Calculated properties

PET-MAD-S 1.6 (machine-learned potential) run on ZrTiZnGa (I-4m2) finished: mean atomic volume = 17 A^3/atom
SevenNet-l3i5 (machine-learned potential) run on Zn5Cu4 (I4/mmm, No. 139) (remark: doubtful: it relaxed to a cell whose proportions differ from the given one's by over 8%) finished: mean atomic volume = 13 A^3/atom
r²SCAN run on ordered Mg0.25Cd0.5Hg0.25Se (I-42m, No. 121) finished: mean atomic volume = 28 A^3/atom
r2SCAN+rVV10+SOC run on VWMo2Si8 (Cmm2) finished: mean atomic volume = 13 A^3/atom
MACE-MPA-0 (machine-learned potential) run on ZrHf3P3O (Imma, No. 74) finished: mean atomic volume = 16 A^3/atom
PET-OMat-S (machine-learned potential) run on ordered Ta1.5Nb0.5Mo (P4/mmm, No. 123) finished: mean atomic volume = 17 A^3/atom
r²SCAN run on Co2P2O7 (C2/m) finished: mean atomic volume = 11 A^3/atom; vs lab value: volume 11.36 Å³/atom (298 K, diffraction)
GGA-PBEsol run on ZnCoIrZr (F-43m, No. 216) finished: mean atomic volume = 14 A^3/atom